rock-salt RbF
functional: r2SCAN+D3
remark: without LO-TO splitting
highest phonon wavenumber at q = 0 (without LO–TO splitting): 165 cm-1
lab value: highest zone-centre phonon = 156 cm⁻¹ (far-infrared reflection)

B1 RbCl
functional: HSE06+D3
remark: without LO-TO splitting
highest phonon wavenumber at q = 0 (without LO–TO splitting): 126 cm-1
lab value: RbCl (Fm-3m): highest zone-centre phonon = 118 cm⁻¹ (film, far-infrared transmission)

Mn3O4 (I41/amd)
functional: vdW-DF-cx
remark: without LO-TO splitting
highest phonon wavenumber at q = 0 (without LO–TO splitting): 594 cm-1
lab value: highest zone-centre phonon = 660 cm⁻¹ (tetragonal spinel, single crystal, 300 K, Raman scattering)

calcite-type FeBO3 (R-3c)
functional: LAK
remark: without LO-TO splitting
highest phonon wavenumber at q = 0 (without LO–TO splitting): 1193 cm-1

monoclinic Ga2S3 (Cc)
functional: optB88-vdW
remark: without LO-TO splitting
highest phonon wavenumber at q = 0 (without LO–TO splitting): 378 cm-1
lab value: highest zone-centre phonon = 407 cm⁻¹ (powder, Raman scattering)

c-BN
functional: PBE+D3
remark: without LO-TO splitting
highest phonon wavenumber at q = 0 (without LO–TO splitting): 1046 cm-1
lab value: highest zone-centre phonon = 1056 cm⁻¹ (zinc blende (cubic), Raman scattering)

rhombohedral Bi<sub>2</sub>MnTe<sub>4</sub> (No. 166)
functional: r2SCAN meta-GGA
remark: without LO-TO splitting
highest phonon wavenumber at q = 0 (without LO–TO splitting): 155 cm-1

wurtzite CdS
functional: HSE06 hybrid DFT
remark: without LO-TO splitting
highest phonon wavenumber at q = 0 (without LO–TO splitting): 296 cm-1
lab value: CdS (F-43m): highest zone-centre phonon = 246 cm⁻¹ (film, 4.1 nm, 100 K, in situ resonant Raman)

cubic SrF<sub>2</sub> (No. 225)
functional: rev-vdW-DF2
remark: without LO-TO splitting
highest phonon wavenumber at q = 0 (without LO–TO splitting): 284 cm-1
lab value: highest zone-centre phonon = 383 cm⁻¹ (fluorite, 300 K)

rock-salt EuTe
functional: PBE+D3
remark: without LO-TO splitting
highest phonon wavenumber at q = 0 (without LO–TO splitting): 122 cm-1
lab value: EuTe (Fm-3m): highest zone-centre phonon = 110 cm⁻¹ (at 5 K, by far-infrared transmission, on a film)

zircon-type YVO<sub>4</sub>
functional: r2SCAN, harmonic
remark: without LO-TO splitting
highest phonon wavenumber at q = 0 (without LO–TO splitting): 914 cm-1
lab value: highest zone-centre phonon = 891.1 cm⁻¹ (Raman)

Ti<sub>2</sub>InC MAX phase
functional: GGA-PBE
remark: without LO-TO splitting
highest phonon wavenumber at q = 0 (without LO–TO splitting): 624 cm-1

Co3O4 (Fd-3m)
functional: BEEF-vdW
remark: without LO-TO splitting
highest phonon wavenumber at q = 0 (without LO–TO splitting): 617 cm-1
lab value: highest zone-centre phonon = 697 cm⁻¹ (spinel, powder, Raman)

monoclinic K<sub>3</sub>YF<sub>6</sub>
functional: r2SCAN+D3
remark: without LO-TO splitting
highest phonon wavenumber at q = 0 (without LO–TO splitting): 469 cm-1

ZnCo2O4 (Fd-3m)
functional: PET-MAD, harmonic, on a structure that the potential relaxed and DFT didn't
remark: without LO-TO splitting
highest phonon wavenumber at q = 0 (without LO–TO splitting): 697 cm-1
lab value: ZnCo2O4 (spinel, Fd-3m): highest zone-centre phonon = 686.31 cm⁻¹ (A1g, highest Raman mode, cation-disordered electrodeposited film, Raman spectroscopy)

gray tin (Sn)
functional: PBE+D3
remark: without LO-TO splitting
highest phonon wavenumber at q = 0 (without LO–TO splitting): 180 cm-1
lab value: Sn (alpha-Sn, diamond structure, Fd-3m): highest zone-centre phonon = 197 cm⁻¹ (film, Raman spectroscopy)

rock-salt NiO
functional: HSE06+D3
remark: D3 may have made this false; without LO-TO splitting
highest phonon wavenumber at q = 0 (without LO–TO splitting): 396 cm-1
lab value: highest zone-centre phonon = 399 cm⁻¹ (at room temperature, by infrared reflectivity, on a single crystal)

orthorhombic TbMnO<sub>3</sub>
functional: vdW-DF2
remark: without LO-TO splitting
highest phonon wavenumber at q = 0 (without LO–TO splitting): 593 cm-1
lab value: highest zone-centre phonon = 612.2 cm⁻¹ (powder, polarized micro-Raman at room temperature)

CsCl-type TlBr (No. 221)
functional: MS2
remark: without LO-TO splitting
highest phonon wavenumber at q = 0 (without LO–TO splitting): 38 cm-1
lab value: zone-centre TO phonon = 43 cm⁻¹ (infrared reflectivity oscillator fit)

zincochromite (ZnCr<sub>2</sub>O<sub>4</sub>)
functional: r2SCAN+rVV10
remark: without LO-TO splitting
highest phonon wavenumber at q = 0 (without LO–TO splitting): 694 cm-1
lab value: highest zone-centre phonon = 688 cm⁻¹ (cubic spinel, single crystal, 300 K, Raman scattering)

211 MAX phase Ta<sub>2</sub>AlC
functional: vdW-DF-cx
remark: without LO-TO splitting
highest phonon wavenumber at q = 0 (without LO–TO splitting): 677 cm-1

tetragonal BiOCl (P4/nmm)
functional: optB86b-vdW
remark: without LO-TO splitting
highest phonon wavenumber at q = 0 (without LO–TO splitting): 466 cm-1

orthorhombic WTe<sub>2</sub> (No. 31)
functional: r2SCAN-L
remark: without LO-TO splitting
highest phonon wavenumber at q = 0 (without LO–TO splitting): 234 cm-1

pyrochlore Nd<sub>2</sub>Zr<sub>2</sub>O<sub>7</sub>
functional: PBE+D3
remark: without LO-TO splitting
highest phonon wavenumber at q = 0 (without LO–TO splitting): 738 cm-1